Simulation summary

hcp Li (space group P63/mmc), +3.6% shear strain between [11-20] and [1-100] | GGA-PBE (remark: doubtful; without LO-TO splitting) | highest-frequency Γ mode without LO–TO splitting: 320 1/cm
monoclinic La2GeSiO7 (space group Cm) | SevenNet-l3i5 (machine-learned potential) | lowest Γ-point phonon frequency excluding acoustic modes (imaginary reported as negative): 58.91 1/cm
tetragonal Fe2CoSi (space group P4/mmm) | revTPSS | magnetic moment per atom: 1.29 Bohr magnetons per atom [expt.: Fe2CoSi (F-43m): saturation moment per atom = 1.3 μB (polycrystal, 1.8 K, SQUID magnetometry)]
trigonal PtMoSe4 (space group P-3m1) | r²SCAN (remark: doubtful: the average over energy may be far from the value at the Fermi level itself, and can even change the other way) | electronic density of states near the Fermi level (within about 0.2 eV): 0.220 states/eV per atom
orthorhombic Bi2WO6 (bismuth tungsten oxide) (space group Cmce), +2% uniaxial deformation along [001], cell otherwise fixed | GGA-PBE | calculated VBM–CBM gap: 0.72 eV
MgP2SnS6, two-dimensional (2D) nanosheet, under an in-plane biaxial strain of +0.8% | GGA-PBEsol | calculated direct band gap: 2.284 eV
w-boron nitride (space group P63mc) | GGA-PBEsol | elastic tensor component C33: 1052 GPa | elastic tensor component C44: 333.1 GPa
Sc3Y2N5 (space group R-3m) | GGA-PBEsol | calculated VBM–CBM gap: 0.00 eV